Simulation summary

PBEsol predicts that hexagonal La<sub>2</sub>Cu<sub>2</sub>GeGa in P-6m2 has a formation energy of -0.53 eV per atom.
PET-OMat-S (machine-learned potential) predicts that cubic GaCuIr<sub>2</sub> in Fm-3m has a lowest optical phonon at the zone centre (negative if imaginary) of 113.3 cm⁻¹.
vdW-DF3-opt2 predicts that orthorhombic GeO<sub>2</sub> in Pna2<sub>1</sub> has a volume of 14.8 Å³ per atom. As measured, GeO2 (P42/mnm) has a volume of 9.23 Å³/atom (diffraction).
PET-OMat-S (machine-learned potential) gives rhombohedral B<sub>2</sub>AsP in R3m (4/4 superlattice) a volume of 12.9 Å³ per atom.
SevenNet-l3i5 (machine-learned potential) predicts that trigonal Mo<sub>2</sub>C in P-3m1 has a lowest optical phonon at the zone centre (negative if imaginary) of 141.4 cm⁻¹.
r²SCAN predicts that trigonal In<sub>8</sub>P<sub>7</sub>As in P3m1 has a formation energy of -0.37 eV per atom.
r²SCAN gives orthorhombic CdMg<sub>2</sub>CaO<sub>4</sub> in Cmmm (+3% (001) biaxial strain) a volume of 12.2 Å³ per atom.
r²SCAN predicts that tetragonal MgFr<sub>2</sub>H<sub>4</sub> in I4/mmm has a lattice constant a of 4.349 Å, a lattice constant c of 15.23 Å, a density of 5.470 g/cm³ and a mean distance to the nearest neighbour of 2.329 Å.
PBEsol predicts that monoclinic TiLa<sub>2</sub>MgO<sub>6</sub> in C2/m (-1.2% uniaxial strain parallel to [001]) has a volume of 11.9 Å³ per atom. When unstrained TiLa2MgO6 (P21/c) is measured, the volume is 12.10 Å³/atom (diffraction).
r²SCAN gives Cd3ZnS2Te2 in R3m a density of 5.265 g/cm³, a mean distance to the nearest neighbour of 2.542 Å, a lattice constant a of 4.315 Å, a lattice constant c of 42.36 Å and a mean distance from the Zn site to its 4 nearest neighbours of 2.568 Å.
PBEsol gives tetragonal InPdTiMg in P4mm (in the unit cell of MgTiCuIn) a resistivity times mean free path, ρλ (in the basal plane) of 13.92 10⁻¹⁶ Ω m² and a resistivity times mean free path, ρλ (along c) of 9.055 10⁻¹⁶ Ω m².
SG4 predicts that hexagonal AlHfSi in P-62m has a volume of 16.2 Å³ per atom.
PET-MAD-S 1.6 (machine-learned potential) predicts that cubic MoLaRa<sub>2</sub>O<sub>6</sub> in Fm-3m has a lowest optical phonon at the zone centre (negative if imaginary) of -26.96 cm⁻¹.
r²SCAN gives hexagonal SnCuAg in P-6m2 a theoretical band gap of 0.00 eV.
rVV10 gives tetragonal Nb<sub>3</sub>Te<sub>2</sub> in I4/mmm a density of states within about 0.2 eV of the Fermi level of 0.522 states/eV per atom, a shear modulus (Hill average) of 27.54 GPa, a Young's modulus (Hill average) of 71.90 GPa, an elastic constant C11 of 184.6 GPa, an elastic constant C12 of 63.21 GPa and an elastic constant C13 of 22.50 GPa.
HSE06 gives tetragonal RuMo<sub>5</sub> in P4/mmm a theoretical band gap of 0.00 eV.
MACE-MPA-0 (machine-learned potential) predicts that tetragonal TiHfSi in P4/nmm (+1.6% uniaxial strain parallel to [110]) (remark: without LO-TO splitting) has a highest zone-center phonon frequency of 311 cm⁻¹.
SevenNet-0 (machine-learned potential) predicts that tetragonal MnLaGe in P4/nmm (remark: without LO-TO splitting) has a highest zone-center phonon frequency of 222 cm⁻¹.
PBEsol gives monoclinic TiHf<sub>2</sub>Te<sub>3</sub>H<sub>6</sub> in Cm a density of states within about 0.4 eV of the Fermi level of 0.208 states/eV per atom, a highest zone-centre vibration of the computed cell of 1324 cm⁻¹ and an energy of mixing from HfTeH2 and TiTeH2 in the R3m structure of 9.612 meV/atom.
r²SCAN predicts that Mg8SSeTe6 in Pm ([010] axis strained uniaxially by -1%) has a lowest optical phonon at the zone centre (negative if imaginary) of 42.50 cm⁻¹.
MACE-MPA-0 (machine-learned potential) predicts that trigonal Hg<sub>5</sub>MgS<sub>2</sub>Te<sub>4</sub> in P3m1 has a bulk modulus of 37 GPa.
vdW-DF3-opt1 predicts that Mg2ScPd in F-43m has a theoretical band gap of 0.00 eV.
DD-RSH-CAM gives LiSb3O4F2 in Amm2 a theoretical smallest direct gap of 4.592 eV.
PBEsol predicts that GaPOSe3 in P1 has a shear modulus (Hill average) of 15.56 GPa, a Young's modulus (Hill average) of 37.90 GPa, a highest zone-centre vibration of the computed cell of 929.5 cm⁻¹, a Poisson's ratio (Hill average) of 0.218, a longitudinal speed of sound in a polycrystal of 3.213 km/s and a transverse speed of sound in a polycrystal of 1.929 km/s.
WC predicts that monoclinic ZnMnSr<sub>2</sub>O<sub>2</sub>Se<sub>2</sub> in Cm has a largest spin moment on one atom of 4.197 μB.
PBEsol gives tetragonal NbTaTi<sub>2</sub>C<sub>4</sub> in P4mm a resistivity at 300 K of 18.0 μΩ cm.
BEEF-vdW gives trigonal Ni<sub>2</sub>AgRu<sub>3</sub> in P3m1 a net magnetic moment of 0.13 μB per atom.
PBEsol predicts that rhombohedral Sr<sub>2</sub>BN<sub>2</sub>H in R-3m (remark: without LO-TO splitting) has a highest zone-center phonon frequency of 1747 cm⁻¹.
vdW-DF-cx predicts that tetragonal CuFe<sub>2</sub>V in I-4m2 (remark: doubtful) has a density of states within about 0.2 eV of the Fermi level of 0.800 states/eV per atom, a mean Fermi velocity of 2.601 10⁵ m/s, a spin polarisation near the Fermi level of -55.56 % and a largest spin moment on one atom of 1.978 μB.
r²SCAN gives LuAlNb2O8 in Cm (remark: without LO-TO splitting) a highest zone-center phonon frequency of 911 cm⁻¹.
r²SCAN predicts that tetragonal In<sub>2</sub>ZnMg<sub>3</sub> in P4/mmm has a volume of 21.0 Å³ per atom.
PBEsol predicts that orthorhombic PtNb in Amm2 (-0.5% uniaxial strain parallel to [001]) has a volume of 16.1 Å³ per atom.